Calculated properties

| compound | symmetry | system | method | remark | result | observed |
|---|---|---|---|---|---|---|
| monoclinic CrPdOSe | Pm | - | LDA | - | lattice constant a 5.126 Å; lattice constant b 3.037 Å; lattice constant c 7.133 Å; density 7.797 g/cm³; mean distance to the nearest neighbour 2.059 Å; β of the conventional cell 103.5 ° | - |
| tetragonal HfO2 | - | ε_biax = +1.5% in the (110) plane | GW (G0W0 from LDA) | - | computed band gap 6.46 eV | HfO2 (phase not stated): band gap = 6.0 eV (gate dielectric) |
| ferberite (FeWO4) | P2/c | no spin | PBEsol | doubtful: it includes the strain energy of another functional's geometry | energy relative to the ferromagnetic start 511.5 meV per Fe atom | - |
| trigonal AgCdVF6 | P-31c | - | r2SCAN | - | net magnetic moment 0.22 μB per atom | - |
| monoclinic Ga3AlPBi3 | Cm | - | r2SCAN | - | density of states within about 0.2 eV of the Fermi level 0.059 states/eV per atom | - |
| cubic SnSe2 | Fd-3m | constrained to the SnS2 lattice | PBEsol | doubtful | density of states within about 0.4 eV of the Fermi level 0.222 states/eV per atom | - |
| hexagonal Ti3Ir3GeSi2 | P-62m | - | SCAN | - | density of states within about 0.2 eV of the Fermi level 0.561 states/eV per atom | - |
| hexagonal WMoS2Te2 | P-6m2 | -1.5% uniaxial deformation along [1-100] | rVV10 | - | volume 22.1 Å³ per atom | - |
| AlGaP2 | Ima2 | - | PET-OMAD-S (machine-learned potential) | - | volume 20.3 Å³ per atom | - |
| orthorhombic InAuCu | Imma | - | PET-MAD-S 1.6 (machine-learned potential) | - | formation energy -0.04 eV per atom | - |
| tetragonal VZrC2 | P4/nmm | - | SevenNet-l3i5 (machine-learned potential) | - | lowest optical phonon at the zone centre (negative if imaginary) -215.0 cm⁻¹ | - |
| hexagonal Cs2Se | P63/mmc | - | PBE | - | computed smallest direct gap 1.873 eV | - |
| monoclinic Cd2Al3InSe8 | C2 | - | HSE06@PBE | - | computed band gap 2.57 eV | - |
| MnPtNi2 | Pmm2 | +2% biaxial strain in the (001) plane, other dimensions held | LDA | - | density of states within about 0.2 eV of the Fermi level 1.155 states/eV per atom; mean Fermi velocity 2.293 10⁵ m/s; spin polarisation near the Fermi level -11.82 %; largest spin moment on one atom 3.512 μB | - |
| monoclinic NiWO4 | P2/c | +2.4% uniaxial deformation along [100] | PBE | - | volume 11.0 Å³ per atom | unstrained NiWO4 (P2/c): volume = 10.65 Å³/atom (diffraction) |
| tetragonal SnAl2HfO6 | P4/mmm | - | PBE | - | volume 10.3 Å³ per atom | - |
| tetragonal KTi2TaO6 | P4mm | constrained to the KSc2TaO6 lattice | RPBE | - | density of states within about 0.2 eV of the Fermi level 0.195 states/eV per atom; spin polarisation near the Fermi level 63.31 %; largest spin moment on one atom 1.042 μB | - |
| tetragonal BaSrHfSnO6 | P4/nmm | - | WC | - | computed band gap 2.49 eV | - |
| monoclinic SnPtS2Se2 | P2/m | - | MACE-MPA-0+D3(BJ) (machine-learned potential) | without LO-TO splitting | highest zone-center phonon frequency 300 cm⁻¹ | - |
| Zn6S4SeTe | P3m1 | - | HSE06@PBE | - | computed band gap 1.07 eV | - |
| SiGe3O8 | Immm | -1.5% biaxial strain in the (001) plane | MACE-MPA-0 (machine-learned potential) | - | energy relative to the unstrained cell 8.821 meV/atom; mean in-plane stress, positive in tension -10.49 GPa | - |
| Hf2CrN3 | P-3m1 | - | SevenNet-l3i5 (machine-learned potential) | - | lowest optical phonon at the zone centre (negative if imaginary) 66.17 cm⁻¹ | - |
| SnSi3 | P-4m2 | +5.4% shear strain between [100] and [001] | PBE | - | energy relative to the unstrained cell 12.20 meV/atom; shear stress 3.027 GPa | - |
| Mg2Mn3AlTe8 | R-3m | - | revPBE | - | computed band gap 0.00 eV | - |
| tetragonal TiVO4 | I41md | - | SevenNet-0 (machine-learned potential) | without LO-TO splitting | highest zone-center phonon frequency 709 cm⁻¹ | - |
| orthorhombic Nb3Co3Cu2Al4 | C222 | - | PBEsol | - | volume 13.9 Å³ per atom | - |
| tetragonal SrCoSeO2 | P4/mmm | - | PET-OMat-S (machine-learned potential) | - | highest zone-centre vibration of the computed cell 285.6 cm⁻¹ | - |
| hexagonal TaSi2 | P6/mmm | - | PET-OMAD-S (machine-learned potential) | - | bulk modulus 171 GPa | TaSi2 (P6422): bulk modulus = 192.5 GPa (295 K, resonant ultrasound spectroscopy) |
| trigonal BaMg2P2 | P-3m1 | ε_biax = +2.25% in the (0001) plane | LDA | - | hole mass (harmonic mean over directions) 0.330 m_e | - |
| D019 Ti3Ga | - | +0.75% uniaxial deformation along [11-20] | AM05 | - | computed band gap 0.00 eV | - |
| trigonal TaMoS3Se | P3m1 | +1% (0001) biaxial strain, out-of-plane dimension fixed | LDA | - | density of states within about 0.2 eV of the Fermi level 0.426 states/eV per atom | - |
| orthorhombic Cs2Pb2Br3I3 | Pmmm | under an applied pressure of 0.5 GPa | PBEsol | - | computed smallest direct gap 1.018 eV | Cs2Pb2Br3I3 (alloy, Pnma): band gap = 2.17 eV (film, 295 K, optical absorption) |